Computed values

Ge<sub>4</sub>N<sub>4</sub>OS (Cm), -1% uniaxial strain parallel to [010] / LDA / a 5.721 Å / cell parameter along the b axis 9.743 Å / cell parameter along the c axis 5.079 Å / D<sub>calc</sub> 4.629 g/cm3 / ⟨d<sub>NN</sub>⟩ 1.835 Å / d<sub>min</sub>(O–first shell) 1.754 Å
Mg3Se2S (Cmc21), +0.5% biaxial strain in the (010) plane / PBEsol / V/N 25.0 Å³/atom
strontium boride (SrB<sub>6</sub>) (Pm-3m) / r²SCAN / V/N 10.5 Å³/atom
RuNi (P-3m1) / PBEsol / V/N 12.1 Å³/atom
MgCo<sub>6</sub>Si<sub>6</sub> (P6/mmm) / PET-OMat-S (machine-learned potential) / elastic stiffness c44 90.30 GPa
HfWCN (P4/mmm) / PET-MAD-S 1.6 (machine-learned potential) / elastic stiffness c44 60.96 GPa
cubic rubidium triiodoplumbate / PET-OMAD-S (machine-learned potential) / isotropic aggregate V<sub>P</sub> 2.342 km/s / v<sub>t</sub> (polycrystal) 1.187 km/s / elastic Debye temperature θ<sub>D</sub> 108.7 K
InSbSe2Te (R3m), +2% biaxial strain in the (0001) plane, other dimensions held / HSE06@PBE (remark: doubtful: the step to a band edge, which was taken from another method's bands, may not hold here) / theoretical smallest valence-to-conduction band gap at the same k-point 0.618 eV
TiWB<sub>3</sub> (Cmcm) / PBE / DOS within ~0.2 eV of E<sub>F</sub> 0.375 states/eV per atom
Ir<sub>3</sub>Ga (Pm-3m) / rev-vdW-DF2 / formation enthalpy 0.02 eV per atom
Fe<sub>2</sub>PtPdNi<sub>2</sub> (P2/m), shear strain of +2.25% between the [001] and [010] directions / PBE / ⟨d<sub>NN</sub>⟩ 2.511 Å / d<sub>min</sub>(Pt–first shell) 2.648 Å / d<sub>max</sub> from Pt to its first coordination shell 2.698 Å
HfSSe, 2D sheet, +0.8% in-plane biaxial strain / PBE / E<sub>strain</sub> 1.403 meV per atom / mean normal membrane stress (tension positive) 0.700 N/m
In3NP2 (Immm) / PBE / D<sub>calc</sub> 6.298 g/cm3 / ⟨d<sub>NN</sub>⟩ 2.531 Å / a 3.600 Å / cell parameter along the b axis 5.340 Å / cell parameter along the c axis 11.53 Å / mean distance between the phosphorus site and the 6 closest atoms 2.739 Å
laurite (ruthenium(IV) sulfide) / PET-OMat-S (machine-learned potential) / bulk modulus B<sub>0</sub> 163 GPa
TaAl (P-6m2) / EAM (force field) (remark: doubtful: it relaxed to a cell whose proportions differ from the given one's by over 8%) / V/N 17.6 Å³/atom
Li<sub>2</sub>AuP (Cmcm) / PET-OMAD-S (machine-learned potential) / V/N 16.1 Å³/atom
ordered Cs1.5Rb0.5LiInI6 (R3m, #160) / PET-MAD-S 1.6 (machine-learned potential) / formation enthalpy -1.41 eV per atom
ordered Ba0.5Sr0.5HfO3 (Imm2, #44) / PBEsol / lowest zone-centre optic mode frequency (negative when imaginary) 18.33 cm⁻¹ / mean high-frequency relative permittivity 4.586 / static refractive index n(0) averaged over directions 2.142
W<sub>3</sub>MoO<sub>12</sub> (I4mm), -2% isotropic strain within the (001) plane / PET-OMAD-S (machine-learned potential) / E<sub>strain</sub> 14.12 meV per atom / average in-plane stress (tensile positive) -7.900 GPa
Ni<sub>2</sub>AlAs (Pmc2<sub>1</sub>), -2% isotropic strain within the (010) plane / PBE / d<sub>max</sub> from Al to its first coordination shell 2.534 Å / perpendicular strain ε<sub>⊥</sub> along the (010) normal 2.753 %
Ga<sub>2</sub>Al<sub>2</sub>SnO<sub>8</sub> (C2/m) / PBEsol / elastic Debye temperature θ<sub>D</sub> 573.2 K
HfZrGe<sub>2</sub>O<sub>8</sub> (I-4), +1.6% isotropic strain within the (001) plane / MACE-MPA-0+D3(BJ) (machine-learned potential) / V/N 10.7 Å³/atom
tin(II) oxide (SnO) (Pmn2<sub>1</sub>), +1% uniaxial strain parallel to [001] / PBE0@PBE / theoretical band gap E<sub>g</sub> 2.65 eV [observed: unstrained SnO (P4/nmm): band gap 0.7 eV]
Nb<sub>3</sub>AlC<sub>2</sub> (P6<sub>3</sub>/mmc) / PBE / formation enthalpy -0.63 eV per atom
Ca<sub>3</sub>Ga<sub>2</sub>N<sub>4</sub> (C2/c) / PET-MAD-S 1.6+D3(BJ) (machine-learned potential) / V/N 13.5 Å³/atom
ScTeCl, 2D sheet / PBE / formation enthalpy -1.43 eV per atom
Ge<sub>3</sub>Si<sub>3</sub>N<sub>8</sub> (C2), under biaxial strain of +2.4% in the (010) plane, other dimensions fixed / PBE / E<sub>strain</sub> 17.49 meV per atom / average in-plane stress (tensile positive) 10.69 GPa
dimercury diiodide (HgI) (F-43m) / rSCAN / theoretical band gap E<sub>g</sub> 0.00 eV [observed: HgI (I4/mmm): band gap 2.37 eV (at 300 K, by optical absorption, on a single crystal)]
iron(III) phosphide (FeP) (Pnma), fixed FeAs cell / PBEsol / maximum site-projected spin moment 1.000 μ_B [observed: unstrained FeP (MnP-type orthorhombic, helimagnetic, Pnma): ordered moment 0.37 μB (for Fe, neutron diffraction)]
CeCs3F6 (Fm-3m) / PBE / V/N 27.4 Å³/atom [observed: volume 24.48 Å³/atom (diffraction)]
ScAg<sub>2</sub>Mg (Fm-3m) / PET-MAD-S 1.6 (machine-learned potential) / V/N 19.1 Å³/atom
Al4Te2SeS (P3m1), +3% biaxial strain in the (0001) plane / PBE+D3(BJ) / lowest zone-centre optic mode frequency (negative when imaginary) 21.62 cm⁻¹